Computed values

At the MEAM (force field) level, FeCo4Mn (P6/mmm) (+1.2% uniaxial strain along [0001]) shows an E_strain of 1.360 meV per atom and an applied uniaxial stress (σ > 0 for tension) of 3.147 GPa.

According to DFT-HSE06, LiBa2AgBr6 (R3) has a theoretical E_gap of 4.33 eV.

Experiment gives Cd0.4Zn0.6O (alloy, wurtzite, P63mc) an optical gap of 2.95 eV (direct, electrodeposited polycrystalline film, optical transmission). At the DFT-PBEsol level, ordered Cd₀.₄Zn₀.₆O (R3̄m) (remark: doubtful: the gap is so narrow that the bands may be crossed or inverted) shows a theoretical smallest valence-to-conduction band gap at the same k-point of 0.148 eV.

At the DFT-r2SCAN level, Ir₂CuPt (Fm3̄m) (remark: without LO-TO splitting) shows a highest Γ-point phonon frequency of 193 1/cm.

According to DFT-HSE06, MgSnTe₂ (R3̄m) (at p = 1 GPa) has a density of states within about 0.2 eV of the Fermi energy of 0.013 states/eV per atom.

Experimentally, LiAsSe2 (Cc) has a volume of 21.74 Å³/atom (100 K, diffraction). According to DFT-HSE06, LiAsSe₂ (R3m) has an average volume per atom of 20.9 Å³ per atom.

At the RS-DDH level, LuYTl₂Te₃S (Pm) (lattice fixed to that of LaYTl₂Te₃S) shows a theoretical smallest valence-to-conduction band gap at the same k-point of 1.958 eV.

According to revTPSS, ScInAl2N4 (R3m) has an average electron effective mass of 0.57 mₑ.

According to DFT-HSE06, Na₂YBiTe₄ (P2/m) has a Te–neighbour distance averaged over the 6 closest atoms of 3.188 Å.

According to DD-RSH-CAM+SOC, CsTlCu₂Br₃Cl (P1) (biaxial ε_∥ = +2.4%, (001) plane) has a theoretical E_gap of 5.18 eV.

At the DFT-PBEsol level, Cs₃Rb₃H₃Br₂Cl (Cm) shows an average volume per atom of 35.1 Å³ per atom.

According to DFT-PBEsol, SrGaAs (P3m1) has a lowest ω_opt(Γ) (< 0 if imaginary) of 120.4 1/cm.